zinc-blende BeSe (F-43m); GFN1-xTB (tight binding); speed of sound (longitudinal, polycrystalline): 6.480 km/s; S-wave velocity of the polycrystalline material: 4.019 km/s; θ<sub>D</sub> from elastic constants: 513.0 K
BaTaO<sub>3</sub> (Pm-3m, No. 221); MACE-MPA-0 (machine-learned potential); speed of sound (longitudinal, polycrystalline): 5.480 km/s; S-wave velocity of the polycrystalline material: 2.894 km/s; θ<sub>D</sub> from elastic constants: 398.4 K
niobium(III) nitride (Fm-3m, No. 225); SevenNet-l3i5 (machine-learned potential); speed of sound (longitudinal, polycrystalline): 6.763 km/s; S-wave velocity of the polycrystalline material: 2.487 km/s; θ<sub>D</sub> from elastic constants: 377.6 K [experimental value: Debye temperature 363 K (calorimetric, heat capacity); NbN (hexagonal epsilon-NbN, P63/mmc): longitudinal speed of sound 8.77 km/s (ceramic, 300 K, ultrasonic interferometry), transverse speed of sound 4.91 km/s (ceramic, 300 K, ultrasonic interferometry)]
HfCrC<sub>2</sub> (P4/mmm, No. 123); DFT (PBEsol) (remark: not the ground state); speed of sound (longitudinal, polycrystalline): 6.824 km/s; S-wave velocity of the polycrystalline material: 4.064 km/s; θ<sub>D</sub> from elastic constants: 611.6 K
platinum monosilicide (P6<sub>3</sub>/mmc, No. 194); DFT (PBE); speed of sound (longitudinal, polycrystalline): 4.690 km/s; S-wave velocity of the polycrystalline material: 2.170 km/s; θ<sub>D</sub> from elastic constants: 288.1 K
zinc-blende SiGe (F-43m); DFT (PBE); speed of sound (longitudinal, polycrystalline): 6.265 km/s; S-wave velocity of the polycrystalline material: 3.854 km/s; θ<sub>D</sub> from elastic constants: 451.2 K
Mo<sub>3</sub>Ti (Pm-3n, No. 223); DFT (PBE); speed of sound (longitudinal, polycrystalline): 5.879 km/s; S-wave velocity of the polycrystalline material: 2.747 km/s; θ<sub>D</sub> from elastic constants: 365.2 K
ScIn<sub>3</sub> (Pm-3m, No. 221), with the lattice vectors of LaIn<sub>3</sub>; CHGNet 0.3.0 (machine-learned potential); speed of sound (longitudinal, polycrystalline): 2.023 km/s; S-wave velocity of the polycrystalline material: 0.672 km/s; θ<sub>D</sub> from elastic constants: 75.42 K